Computed values

LDA gives anti-Ruddlesden–Popper Bi2Ca4O a calculated Eg (direct) of 1.137 eV.
PBEsol gives Ga2Al3As5 (R3m) a calculated Eg (direct) of 0.798 eV.
PBE+D3 predicts that Sb2SeTe2 (R3m) has a calculated Eg (direct) of 0.196 eV. When Sb2SeTe2 (alloy, R-3m) is measured, the band gap is 0.42 eV (98 K, FTIR).
HSE06@PBE gives the (11-20) surface of MgCdSe2 (P3m1) (4.3 Å film) a calculated Eg (direct) of 3.425 eV.
PBE gives the (0001) surface of A-type Lu2O3 (P-3m1) (11.4 Å film) a calculated Eg (direct) of 3.773 eV. In experiments on bulk Lu2O3 (cubic, Ia-3), the band gap is 5.8 eV.
HSE06@PBE predicts that a (11-20) slab of wurtzite CSn (3.5 Å slab, dangling bonds saturated with H) has a calculated Eg (direct) of 4.971 eV.
GLLB-SC predicts that a (11-20) slab of AgS2Sc (R3m) (7.5-Å-thick slab) has a calculated Eg (direct) of 3.466 eV.
HSE06@PBE predicts that a sheet of GaTe (R3m) (4 monolayers) has a calculated Eg (direct) of 1.399 eV. Experiment gives GaTe (P63/mmc) a smallest direct gap of 1.45 eV (film, optical transmission).
rev-vdW-DF2 predicts that ordered InTe0.25Se0.25S0.5 (Pm) has a calculated Eg (direct) of 0.270 eV.
HSE06 gives a sheet of β-GaSe (3 monolayers) a calculated Eg (direct) of 2.140 eV. Experiment gives bulk GaSe (P63/mmc) a smallest direct gap of 1.97 eV (powder, diffuse reflectance).
HSE06@PBE gives a sheet of BiSbTe3 (C2/m) (2 layers) a calculated Eg (direct) of 0.725 eV.
HSE06 predicts that SbScSe2Te (R3m) has a calculated Eg (direct) of 0.775 eV.